Simulation summary

Experiment gives ScSb (Fm-3m) a volume of 25.14 Å³/atom (diffraction). r2SCAN meta-GGA predicts that rock-salt scandium antimonide (ISPIN = 1) has a mean atomic volume of 25 Å³ per atom.

r2SCAN+rVV10 predicts that the (100) surface of Cd(C4H4N2)(SCN)2 [C2/m] has a semilocal IP of 6.30 eV and an electron affinity (semilocal DFT) of 4.04 eV.

r2SCAN+U gives tetragonal Ho8Cr7TaO32 [No. 121] a modulus of rigidity (G) of 52 GPa and an E of 140 GPa.

r2SCAN meta-GGA predicts that orthorhombic NaCeFe4As4 [No. 65] has a modulus of rigidity (G) of 26 GPa and an E of 69 GPa.

r2SCAN+rVV10 predicts that BaZn2P2 [Pnma] has a magnetization M of 0.0 Bohr magnetons per atom.

r2SCAN meta-GGA predicts that neutral V_{Cu} in monoclinic Nd2IrCu [No. 11] (remark: 4f moments left out) has a change in total cell magnetization due to one vacancy of 0.00 Bohr magnetons.

HSE06 hybrid DFT gives RbLiS [P4/nmm] a theoretical minimum direct energy gap of 4.03 eV and a theoretical E_g^SOC of 3.91 eV.

r2SCAN meta-GGA gives the (0001) surface of Fe2Ga3 [P-3m1] a work function φ of 4.5 eV.

r2SCAN meta-GGA gives Zr3AsN [Cmcm] a density of 7.21 g cm⁻³, an E_hull (compound itself excluded from the hull) of -41 meV atom⁻¹, a cohesive energy per atom of 6.40 eV per atom and a DOS at the Fermi level of 0.31 per eV per atom.

r2SCAN meta-GGA predicts that LiTi4N5 [C2/m] has a mean atomic volume of 9 Å³ per atom.

r2SCAN+rVV10 predicts that the (10-3) surface of C4S2F12 [P21/c] has a surface energy per unit area of 0.1 J/m2.

r2SCAN meta-GGA predicts that Fe3Ge [Fm-3m] has a formation energy E_f of the most favorable swap defect between two different elements of 0.28 eV.